First-principles data

Task: estimate the DFT (LDA) result for a (10-10) surface slab of Re3Co (about 9 Å thick, with W for the outermost Re).
Answer: vacuum work function 4.8 eV

Q: What does DFT-PBE give for the (100) surface of YScO3 in Pnma (5.7 Å film)?
A: The E_vac − E_VBM is 5.7 eV.

Q: What does DFT-HSE06 give for Al substituting for Si (next to 1 Si and 3 Sn) in Si2GeSn in P3m1 (1 in 18) (remark: doubtful)?
A: The net spin magnetisation per cell is 2.995 Bohr magnetons.

Q: What does DFT-PBEsol give for Zn5CdW2N8 in P1, No. 1?
A: The CBM effective mass is 0.77 m₀.

Task: estimate the DFT-PBEsol result for a neutral nitrogen-site vacancy (VN) (site 2 of 8) in SiGe5N8 in Pm, No. 6 (28-atom cell).
Answer: average outward displacement of the defect's nearest neighbors -0.122 Å and largest host-atom relaxation distance 0.313 Å

Q: What does DFT-r2SCAN give for CrB-type CaSi in Cmcm, No. 63 (remark: doubtful: it includes the strain energy of another functional's geometry)?
A: The E_form is -0.6 eV per atom.
As measured, it has a formation enthalpy of -99.21 kJ/mol (powder, 298 K, Knudsen effusion mass spectrometry and microbalance).

Q: What does MACE-MPA-0 (machine-learned potential) give for the 211 MAX phase V2AlC(10-10) surface (10.1 Å film)?
A: The specific surface energy is 3.0 J m⁻².

Task: estimate the DFT-PBE result for Sc4AlN5 in I4/mmm, No. 139.
Answer: E_form -1.7 eV per atom

Q: What does PET-OMat-S (machine-learned potential) give for Ag2Au3Bi in R32, No. 155?
A: The mean atomic volume is 20 Å³/atom.

Task: estimate the DFT-PBEsol result for Rb2PtC2 in P-3m1, No. 164 (remark: doubtful: it includes the strain energy of another functional's geometry).
Answer: E_form 0.0 eV per atom

Q: What does DFT-r2SCAN give for the (100) surface of BaZn2P2 in I4/mmm (7.9 Å film)?
A: The average nearest-neighbour interatomic distance is 2.532 Å, the z_max − z_min of the slab's atomic positions is 6.332 Å and the shortest nearest-neighbor distance is 2.296 Å.

Q: What does DFT (LDA) give for the Cs4RhCuC4(11-20) surface in P-3m1, No. 164 (8.4 Å film)?
A: The E_vac − E_CBM is 0.9 eV.